DFT results

VNbCP (space group P-6m2), -2.4% biaxial strain in the (10-10) plane; PBE; cell volume per atom 12.1 A^3/atom
Mg$_{2}$Cu (space group Fddd), uniaxially strained by +1% along [010]; EAM (force field) (remark: doubtful: it relaxed to a cell whose proportions differ from the given one's by over 8%); cell volume per atom 19.6 A^3/atom [experiment: unstrained Mg2Cu (Fddd): volume = 18.22 Å³/atom (diffraction)]
W$_{4}$TaN$_{5}$ (space group I4/m), at p = 3 GPa; PET-OMat-S (machine-learned potential); cell volume per atom 10.5 A^3/atom
Hf$_{2}$ZrGeO$_{8}$ (space group C2/m); SevenNet-0 (machine-learned potential) (remark: doubtful: it relaxed to a cell whose proportions differ from the given one's by over 8%); cell volume per atom 11.1 A^3/atom
rock-salt germanium monosulfide; CHGNet 0.3.0 (machine-learned potential); cell volume per atom 19.9 A^3/atom [experiment: GeS (Pnma): volume = 20.54 Å³/atom (diffraction)]
TaMoN (space group P4/nmm), uniaxially strained by +1.6% along [100]; PET-MAD-S 1.6 (machine-learned potential); cell volume per atom 12.5 A^3/atom [experiment: unstrained TaMoN (P4/nmm): volume = 12.34 Å³/atom (diffraction)]
BaCoS$_{2}$ (space group P4/nmm); PBE (remark: doubtful); cell volume per atom 21.2 A^3/atom [experiment: volume = 23.32 Å³/atom (diffraction)]
Pt3TeO6 (space group R3); PBEsol; cell volume per atom 13.0 A^3/atom
CoCuAl$_{2}$ (space group P4mm); PBEsol; cell volume per atom 12.6 A^3/atom
K$_{2}$AuInI$_{6}$ (space group P4/mmm); SevenNet-0 (machine-learned potential); cell volume per atom 42.1 A^3/atom
ordered Ti$_{0.5}$Zr$_{0.5}$C (space group R$\bar{3}$m); SevenNet-l3i5 (machine-learned potential); cell volume per atom 11.7 A^3/atom
HfPdAl (space group F$\bar{4}$3m); optB88-vdW; cell volume per atom 19.8 A^3/atom
Ni3Al5 (space group P4/mmm), -2% biaxial strain in the (001) plane; EAM (force field) (remark: doubtful: it relaxed to a cell whose proportions differ from the given one's by over 8%); cell volume per atom 12.3 A^3/atom
Rb$_{2}$PtH$_{4}$ (space group I4/mmm); r²SCAN+rVV10; cell volume per atom 20.2 A^3/atom
Fe$_{2}$MnPtB$_{4}$ (space group Pm); MACE-MPA-0 (machine-learned potential); cell volume per atom 8.6 A^3/atom
PbSi$_{3}$C$_{2}$Ge$_{2}$ (space group Pm); r2SCAN; cell volume per atom 17.2 A^3/atom
NaGa$_{4}$ (space group I4/mmm), uniaxially strained by +0.5% along [001]; PET-OMat-S (machine-learned potential); cell volume per atom 20.8 A^3/atom [experiment: unstrained NaGa4 (I4/mmm): volume = 19.96 Å³/atom (diffraction)]
ZrPd$_{5}$ (space group F$\bar{4}$3m); PBE; cell volume per atom 16.6 A^3/atom
ZrO$_{2}$ (zirconium dioxide) (space group P4$_{2}$/nmc), uniaxially strained by -2% along [110]; PBEsol; cell volume per atom 11.0 A^3/atom [experiment: unstrained ZrO2 (P42/nmc): volume = 11.13 Å³/atom (diffraction)]
ordered VGe$_{0.5}$Sn$_{0.5}$ (space group P3m1); PBEsol; cell volume per atom 18.7 A^3/atom
SiO2 (space group P6422), -3.6% biaxial strain in the (11-20) plane; SevenNet-l3i5+D3(BJ) (machine-learned potential); cell volume per atom 13.4 A^3/atom [experiment: unstrained SiO2 (P6222): volume = 13.23 Å³/atom (diffraction)]
SbTaCl$_{8}$ (space group Cmmm), at p = 0.5 GPa; PET-OMat-S+D3(BJ) (machine-learned potential); cell volume per atom 26.3 A^3/atom
rhombohedral Bi2Se3 (space group R-3m); GFN1-xTB (tight binding); cell volume per atom 25.7 A^3/atom [experiment: volume = 28.38 Å³/atom (diffraction)]
Bi$_{2}$Sc$_{2}$Se$_{3}$Te$_{3}$ (space group Cm); PBE+D3(BJ); cell volume per atom 28.5 A^3/atom